DFT results

1. Cu₄SeTe₃ [P6̄m2, hexagonal]: PBEsol mass density 7.849 g/cm^3, avg. NN distance rNN 2.631 Å, lattice parameter along the a axis 4.093 Å, unit cell dimension c 10.44 Å
2. CrMoN2 [P4/mmm]: MACE-MPA-0 (machine-learned potential) ΔEf -0.26 eV per atom
3. CsRbPtCl₆ [F4̄3m, cubic], at 4 GPa: HSE06@PBE calculated direct band gap 2.919 eV
4. GeSSe [P3m1, trigonal]: r2SCAN calculated direct band gap 1.085 eV
5. corundum-type Ga₂O₃, +3% biaxial strain in the (0001) plane: PBEsol lattice parameter along the a axis 5.155 Å, unit cell dimension c 13.15 Å, mass density 6.169 g/cm^3, avg. NN distance rNN 1.964 Å, shortest bond length from Ga to its first coordination sphere 1.964 Å, maximum distance from Ga to its first-shell neighbors 2.105 Å [measured: unstrained Ga2O3 (α, R-3c): a = 4.98, c = 13.43 Å; unstrained Ga2O3 (α, corundum, R-3c): density = 6.4666 g/cm³]
6. GaAlAs2 [P3m1], -2.4% biaxial strain in the (0001) plane: HSEsol calculated electronic band gap 1.61 eV
7. CrFeGe [P6̄2m, hexagonal]: PET-OMat-S (machine-learned potential) (remark: doubtful: it relaxed to a cell whose proportions differ from the given one's by over 8%) elastic stiffness c44 88.08 GPa
8. InGaS₂ [P6₃mc, hexagonal], on the lattice of InGaSe2: PBE+D3(BJ) G_VRH 10.97 GPa, VRH Young's modulus 24.84 GPa, elastic stiffness c11 60.24 GPa, elastic stiffness c12 10.76 GPa, elastic stiffness c13 0.75 GPa
9. zinc-blende ZnS [F-43m], at 3 GPa: GLLB-SC calculated electronic band gap 3.68 eV [measured: ZnS (sphalerite, F-43m) at ambient pressure: band gap = 3.6 eV]
10. KH₂PO₃S [Cm, monoclinic], +1% biaxial strain in the (010) plane: PBEsol lattice parameter along the a axis 6.555 Å, lattice parameter b 6.219 Å, unit cell dimension c 5.966 Å, mass density 2.202 g/cm^3, avg. NN distance rNN 1.508 Å, shortest bond length from P to its first coordination sphere 1.555 Å [measured: KH2PO3S (Cm): a = 6.549, b = 6.317, c = 5.894 Å (293 K, X-ray diffraction, on the paper's own axes)]
11. NaLaHf₂O₆ [Amm2, orthorhombic], at 4 GPa: PBE maximum distance from Na to its first-shell neighbors 2.530 Å, dilatation ΔV/V -2.601 %
12. NiRu [P4/mmm, tetragonal]: PBEsol frequency of the lowest Γ-point optical mode (negative values denote imaginary frequencies) 185.9 1/cm